We ran DFT-PBEsol on the (111) surface of Mg3Ga (Pm-3m) (7.5 Å film) and found that its near-Fermi-level density of states (DOS, window half-width ≈ 0.2 eV) is 0.381 states/eV per atom.
When the (110) face of tetragonal Sc₅Ir₄In (P4/mmm) (8.8-Å-thick slab) is calculated with hybrid DFT (HSE06), the electron work function is 4.03 eV.
When a Ca_{Sr} center (next to 12 Rh and 6 Zn) in orthorhombic Sr₂Rh₅Zn₅ (Pmmm) (1-in-4 replacement) is calculated with DFT (r2SCAN), the near-Fermi-level density of states (DOS, window half-width ≈ 0.4 eV) is 0.559 states/eV per atom.
We ran TM on a P_{N} center (next to 3 In, 1 Sc and 2 Y) in monoclinic YScInN₃ (P2/m) (1-in-12 replacement) (remark: doubtful: it includes the strain energy of another functional's geometry) and found that its substitution energy is 2.83 eV.
We ran SevenNet-0 (machine-learned potential) on cubic HfRu₂Ge (Fm3̄m) and found that its enthalpy of formation is -0.63 eV/atom.
We ran optB88-vdW on a two-dimensional structure of triclinic PtTeSe₄ (P1̄) (2-layer) and found that its ionization potential (IP) is 5.27 eV.
We ran DFT (r2SCAN) on the (100) face of monoclinic Hf₂Ni₂Zn₃ (C2/m) (12.3-Å-thick slab) and found that its surface energy per unit area is 2.07 J/m2.
When a sheet of AsP (P21/m) (3 layers) is calculated with MS1, the conduction band minimum below the vacuum level is 4.26 eV.
When the (100) surface of Mg2Pd2In3 (C2/m) (13.7 Å film) is calculated with hybrid DFT (HSE06) (remark: doubtful), the near-Fermi-level density of states (DOS, window half-width ≈ 0.2 eV) is 0.396 states/eV per atom.
We ran r2SCAN+SOC on the (110) face of tetragonal W₅Mo₃ (P4/mmm) (6.7-Å-thick slab) (remark: doubtful) and found that its near-Fermi-level density of states (DOS, window half-width ≈ 0.2 eV) is 0.836 states/eV per atom.
We ran r2SCAN+SOC on the (110) surface of Nb5Ru3 (P4/mmm) (9.0 Å film) and found that its near-Fermi-level density of states (DOS, window half-width ≈ 0.2 eV) is 0.872 states/eV per atom.
When an In_{Zn} (q = 0) center in tetragonal Rh₂ZnIn₅ (P4₂/m) (32-atom supercell, elemental reference states) is calculated with hybrid DFT (HSE06) (remark: doubtful: it includes the strain energy of another functional's geometry), the defect formation enthalpy ΔHf is 0.07 eV.
We ran DFT (r2SCAN) on the (100) surface of LuFe4Ge2 (P42/mnm) (7.0 Å film) and found that its near-Fermi-level density of states (DOS, window half-width ≈ 0.2 eV) is 0.796 states/eV per atom, its near-EF spin polarization is -28.25 % and its largest atomic spin magnetic moment is 2.713 Bohr magnetons.
We ran PET-OMat-S (machine-learned potential) on hexagonal CoGa₂Al₆ (P6̄2m) and found that its K0 is 82 GPa.
When As substituting for Te in LaCuOTe (P4/nmm) (1 in 8) is calculated with SevenNet-l3i5 (machine-learned potential), the substitution energy is 0.31 eV.
We ran DFT-PBEsol on a film with its surfaces parallel to the (110) planes of Cr₃Pd₂ (about 8 Å thick, with iron in place of the outermost chromium) (remark: doubtful) and found that its electron work function is 4.87 eV.
When monoclinic CaAuInGa (C2/m) is calculated with DFT (r2SCAN), the enthalpy of formation is -0.64 eV/atom.
We ran PET-OMat-S (machine-learned potential) on a V_{Se} (q = 0) center (3-fold site) in orthorhombic SrCuMnSe₃ (Cmcm) (36-atom supercell, elemental reference states) and found that its defect formation enthalpy ΔHf is 0.82 eV.
When tetragonal FePd₂Cu (I4/mmm) is calculated with DFT (LDA), the near-Fermi-level density of states (DOS, window half-width ≈ 0.2 eV) is 0.570 states/eV per atom, the average vF is 4.001 10⁵ m/s, the near-EF spin polarization is -51.27 % and the largest atomic spin magnetic moment is 3.039 Bohr magnetons.
We ran PET-MAD-S 1.6 (machine-learned potential) on a V_{Zn} (q = 0) center in orthorhombic SrMg₄Zn (Pmma) (48-atom supercell, elemental reference states) and found that its defect formation enthalpy ΔHf is 0.87 eV.
When Nb substituting for Ge in Fr2GeP2 (Ibam) (10% Nb) is calculated with EV93, the net μ_spin per cell is 1.012 Bohr magnetons and the largest atomic spin magnetic moment is 0.590 Bohr magnetons.
When a V_{Te} (q = 0) center (next to 6 In) in trigonal In₂GeSTe₂ (P3m1) (24-atom supercell, elemental reference states) is calculated with DFT-PBEsol, the defect formation enthalpy ΔHf is 0.91 eV.
We ran DFT (LDA) on a neutral N interstitial in Sr3Cr2O8 (R-3m) (26-atom cell) (remark: doubtful: differences from other cells or methods may come from unequal k-meshes, smearings or other settings) and found that its largest atomic spin magnetic moment is 0.000 Bohr magnetons.
When the (111) face of cubic Sc₂CrH₆ (Fm3̄m) (11.2-Å-thick slab) is calculated with DFT (r2SCAN), the ionization potential (IP) is 3.07 eV.
When an Oᵢ (q = 0) center in tetragonal Ba₂ScTaO₆ (P4/mmm) (40-atom simulation cell) is calculated with DFT (LDA), the computed width of the largest electronic gap close to EF is 2.595 eV and the computed electronic gap between occupied and empty levels is 2.595 eV. Experiment gives undoped Ba2ScTaO6 (Fm-3m) a band gap of 4.66 eV (powder, diffuse reflectance).
When a Mg_{Ag} center (site 2 of 4) in triclinic Ag₄Al₇ (P1) (1-in-12 replacement) is calculated with DFT-PBEsol, the near-Fermi-level density of states (DOS, window half-width ≈ 0.4 eV) is 0.307 states/eV per atom.
We ran hybrid DFT (HSE06) on a V_{Rh} (q = 0) center in hexagonal Ti₂Ir₃Rh₃ (P6̄m2) (24-atom supercell, elemental reference states) (remark: doubtful: it includes the strain energy of another functional's geometry) and found that its defect formation enthalpy ΔHf is 2.82 eV.
When an Y_{Sc} (q = 0) center (site 2 of 2) in monoclinic Y₂Sc₄InN₇ (C2/m) (42-atom supercell, elemental reference states) is calculated with DFT-PBEsol, the defect formation enthalpy ΔHf is 0.53 eV.
When an In_{Ti} center (6-fold site) in epsilon-titanium(II) oxide (1-in-18 replacement) is calculated with DFT-PBEsol, the near-Fermi-level density of states (DOS, window half-width ≈ 0.4 eV) is 0.172 states/eV per atom.
When a Pb_{Si} center (site 8 of 10) in orthorhombic SnGeSi₁₀ (Pmm2) (1-in-20 replacement) is calculated with DFT (r2SCAN), the unit-cell parameter a is 3.968 Å, the b-axis length is 3.942 Å, the cell parameter along the c axis is 16.90 Å, the mean dopant–neighbour distance over the 4 closest atoms is 2.681 Å and the lattice volume change on a per-atom basis is 2.913 %.
We ran DFT-PBEsol on a V_{Ni} (q = 0) center in tetragonal YNiSi (I4₁md) (30-atom simulation cell) and found that its near-Fermi-level density of states (DOS, window half-width ≈ 0.4 eV) is 0.725 states/eV per atom.
When a film with its surfaces parallel to the (110) planes of Nb₄Mo (thickness ≈ 10 Å, indexed as {310} in the underlying cubic cell, W substituted for the outermost Nb) is calculated with AM05, the near-Fermi-level density of states (DOS, window half-width ≈ 0.2 eV) is 1.132 states/eV per atom.